trigonal K₂GeF₆ (uniaxial strain ε = +0.75% along [0001]) was studied in GGA-PBEsol (remark: doubtful), where its hole effective mass (harmonic mean over directions) equals 6.496 m0. InB2N3 (P63/mcm) was studied in DFT-LDA, where its hole effective mass (harmonic mean over directions) equals 1.038 m0. Ga₃P₂As (P3m1) (+1.8% shear, axes [11̄00] and [0001]) was studied in GGA-PBEsol, where its hole effective mass (harmonic mean over directions) equals 0.164 m0, its energy relative to the unstrained structure equals 0.943 meV per atom and its τ_shear equals 0.806 GPa. Within GGA-PBEsol, CuCrO2 (C2/m) (remark: doubtful) is found to have a hole effective mass (harmonic mean over directions) of 2.614 m0. Within GGA-PBEsol, ordered CdSe₀.₂Te₀.₈ (R3m) (-3.6% (0001) biaxial strain, out-of-plane dimension fixed) is found to have a hole effective mass (harmonic mean over directions) of 0.134 m0, an energy relative to the unstrained structure of 30.24 meV per atom and a mean in-plane stress (negative in compression) of -4.182 GPa. WPb₂TeO₈ (I4̄) (at the lattice parameters of Ba₂WTeO₈) was studied in GGA-PBEsol, where its hole effective mass (harmonic mean over directions) equals 1.716 m0. Within r²SCAN, WO3 (P4/nmm) (-3% biaxial strain in the (001) plane) (remark: doubtful) is found to have a hole effective mass (harmonic mean over directions) of 1.511 m0. SnHfS₂Se₂ (C2) was studied in GLLB-SC, where its hole effective mass (harmonic mean over directions) equals 0.914 m0. Within PBE+D3(BJ), SnSiO4 (C2) (at 2 GPa) (remark: doubtful) is found to have a hole effective mass (harmonic mean over directions) of 5.243 m0. BiLi₆CsO₆ (R3̄m) was studied in mBJ (remark: doubtful), where its hole effective mass (harmonic mean over directions) equals 1.458 m0. Within vdW-DF2, ZrHfGe₂O₈ (C2/m) (at the lattice parameters of HfZrTi₂O₈) is found to have a hole effective mass (harmonic mean over directions) of 1.159 m0. Within GGA-PBEsol, Mg2CdZnO4 (C2) (remark: doubtful) is found to have a hole effective mass (harmonic mean over directions) of 1.107 m0. TiBaO₃ (Pm3̄m) (at the lattice parameters of BaZrO₃) was studied in GGA-PBE (remark: doubtful), where its hole effective mass (harmonic mean over directions) equals 1.283 m0. Within r2SCAN+rVV10, ordered MoSe₁.₇₅Te₀.₂₅ (Pm) (+3% isotropic strain within the (001) plane) is found to have a hole effective mass (harmonic mean over directions) of 0.756 m0. Zn₄S₂SeTe (P3m1) was studied in GGA-PBEsol (remark: doubtful: the gap is so narrow that the bands may be inverted), where its hole effective mass (harmonic mean over directions) equals 0.236 m0. HfSn3O8 (C222) was studied in mBJ (remark: doubtful), where its hole effective mass (harmonic mean over directions) equals 3.572 m0. LaNaCs₂Cl₆ (P4/mmm) (under 6 GPa) was studied in r²SCAN (remark: doubtful), where its hole effective mass (harmonic mean over directions) equals 3.628 m0. MgSiAs2 (Pna21) was studied in GGA-PBE, where its hole effective mass (harmonic mean over directions) equals 0.279 m0. InP₃O₉ (Cc) (+1.6% isotropic strain within the (001) plane) was studied in GGA-PBE (remark: doubtful), where its hole effective mass (harmonic mean over directions) equals 7.357 m0. Within r²SCAN, MgGeO3 (R32) (+0.8% biaxial strain in the (11-20) plane) (remark: doubtful) is found to have a hole effective mass (harmonic mean over directions) of 2.514 m0. Al₂LuLaO₆ (R32) was studied in WC (remark: doubtful), where its hole effective mass (harmonic mean over directions) equals 0.934 m0. Pb2ZrSnO6 (R3m) (at 5 GPa) was studied in DFT-LDA, where its hole effective mass (harmonic mean over directions) equals 0.713 m0. ordered Ge₀.₇₅Si₀.₂₅O₂ (R3̄) (uniaxial strain ε = -1.6% along [11̄00]) was studied in PBE+D3(BJ), where its hole effective mass (harmonic mean over directions) equals 0.950 m0. Within r2SCAN+rVV10, ordered W₀.₂₅Mo₀.₇₅Te₂ (Pmm2) (+1.6% (010) biaxial strain, out-of-plane dimension fixed) is found to have a hole effective mass (harmonic mean over directions) of 1.234 m0. AlInMgO₄ (Imma) was studied in GGA-PBEsol, where its hole effective mass (harmonic mean over directions) equals 1.403 m0. BaLiB₃S₆ (Cc) (+3% isotropic strain within the (001) plane) was studied in GGA-PBE (remark: doubtful), where its hole effective mass (harmonic mean over directions) equals 1.735 m0. ordered Sn₀.₂Si₀.₈C (R3m) (+3% strain along [112̄0], no Poisson relaxation) was studied in GFN1-xTB (tight binding), where its hole effective mass (harmonic mean over directions) equals 1.130 m0, its energy relative to the unstrained structure equals 12.29 meV per atom and its tension-positive uniaxial stress equals 10.97 GPa. GaAlSb2 (Ima2) was studied in GGA-PBEsol, where its hole effective mass (harmonic mean over directions) equals 0.079 m0 and its relative energy E_rel (reference: P4̄m2 ordering) equals -0.404 meV per atom. Within GGA-PBE, Na₃PO₄ (I4̄2m) (at the lattice parameters of Na₃VO₄) (remark: doubtful) is found to have a hole effective mass (harmonic mean over directions) of 6.248 m0. cubic CsPbBr3 (Pm-3m) (+2.4% uniaxial strain along [110]) was studied in revPBE, where its hole effective mass (harmonic mean over directions) equals 0.190 m0. As measured, unstrained CsPbBr3 (Pnma) has a hole mass of 0.26 m_e (angle-resolved photoelectron spectroscopy). TiSnBa₂O₆ (Amm2) was studied in GGA-PBE (remark: doubtful), where its hole effective mass (harmonic mean over directions) equals 1.148 m0. Within WC, AlBiLa₂O₆ (R3̄) is found to have a hole effective mass (harmonic mean over directions) of 2.010 m0.